C6H6N4O4 (Cc): theory against experiment

Volume
- experiment: 9.33 Å³/atom (90 K, diffraction)
- calculated, r2SCAN+rVV10: 8.85 Å³/atom